Q: What does PBEsol with ACBN0's U's give for InHg2AgS4 (Cm)?
A: The calculated ACBN0 band gap is 0.24 eV.

In experiments on InBO3 (R-3c), the band gap is 5.3 eV (calcite type, powder).
Q: What does PBEsol with ACBN0's U's give for calcite-type indium(III) borate?
A: The calculated ACBN0 band gap is 5.70 eV.

Measurements on VZn2BiO6 (P-1) find a band gap of 2.4 eV (powder, diffuse reflectance).
Q: What does PBEsol with ACBN0's U's give for VZn2BiO6 (P-1)?
A: The calculated ACBN0 band gap is 2.75 eV.